Formula  Space group  System  Method  Remark  Result  observed
FeZn3  P4/mmm  -  r²SCAN with spin–orbit coupling  -  magnetic anisotropy constant 0.064 MJ/m³; magnetic anisotropy energy 0.021 meV per magnetic atom; magnetic anisotropy field 0.27 T; magnetic hardness parameter 0.48; bound on the energy product 67 kJ/m³  -
Ag2MnSiS4  I-42m  -  r²SCAN with spin–orbit coupling  -  orbital moments (spins along a, Mn) 0.003 μB; orbital moments (spins along [0 0.90 1], Mn) 0.005 μB  -
InVSe3  P21/m  -  HSE06 hybrid DFT  -  theoretical band gap 1.06 eV  -
cesium uranyl chloride  C2/m  mobile holes (h⁺)  HSE06 with spin–orbit coupling  The holes are so heavy that they may hop rather than move in bands, which the calculation assumes  Seebeck coefficient at 300 K (doping 1e+18 per cm³) 750 μV/K; Seebeck coefficient at 300 K (doping 1e+19 per cm³) 551 μV/K; Seebeck coefficient at 300 K (doping 1e+20 per cm³) 352 μV/K; Seebeck coefficient at 300 K (doping 1e+21 per cm³) 151 μV/K  -
K3MgIr2O9  P63/mmc  -  r2SCAN meta-GGA  -  quadrupole coupling size (Ir) 292 MHz; highest NQR line (Ir) 147 MHz  -
ErPt2  Fd-3m  -  r²SCAN0  -  energy of formation -1.29 eV/atom  formation enthalpy -323.3 kJ/mol, or -1.117 eV/atom (powder, direct synthesis calorimetry)
Rb2BiMg3F12  R-3m  -  HSE06 hybrid DFT  -  theoretical least direct gap 1.59 eV  -
LaSbSe  P4/nmm  -  r²SCAN+rVV10  -  permittivity at 633 nm (ε1) 2.8  -
Tm6UO12  R-3  U antisite on the Tm site  r²SCAN with HSE06 band edges  further charges may be stable  unpaired electrons outside 4f shells (charge +1) 2  -
Pd8AuAl2  C2/m  197Au Mössbauer spectrum  r2SCAN meta-GGA  -  quadrupole splitting (Au) -0.54 mm/s; field gradient Vzz (Au) -4.70 ×10²¹ V/m²; field gradient's asymmetry (Au) 0.74  -
cotunnite-type calcium fluoride  -  interstitial Cu atom, under the most favorable growth conditions for the defect  r²SCAN with HSE06 band edges  further charges may be stable  formation energy with Fermi level at valence band top (charge +1) -1.02 eV  -
CuAu2Zn6  C2/m  -  r2SCAN meta-GGA  -  field gradient Vzz (Au) 3.31 ×10²¹ V/m²; field gradient's asymmetry (Au) 0.28  -
Pt3Au  R-3m  gold-197 Mössbauer spectra  r2SCAN meta-GGA  -  quadrupole splitting (Au) -0.14 mm/s; field gradient Vzz (Au) -1.29 ×10²¹ V/m²; field gradient's asymmetry (Au) 0.00  -
Ag2HgGeTe2Se2  Fmm2  -  r²SCAN+rVV10  -  field gradient Vzz (Ge) -0.32 ×10²¹ V/m²; field gradient's asymmetry (Ge) 0.66; quadrupole coupling size (Ge) 1.49 MHz; highest NQR line (Ge) 0.240 MHz  -
PtAuSn4  P4/mmm  -  r2SCAN meta-GGA  -  field gradient Vzz (Au) -1.49 ×10²¹ V/m²; field gradient's asymmetry (Au) 0.00; quadrupole coupling size (Au) 19.7 MHz; highest NQR line (Au) 9.84 MHz  -
RhAu2Zn6  C2/m  -  r2SCAN meta-GGA  -  field gradient Vzz (Au) -8.98 ×10²¹ V/m²; field gradient's asymmetry (Au) 0.25; quadrupole coupling size (Au) 119 MHz; highest NQR line (Au) 60.0 MHz  -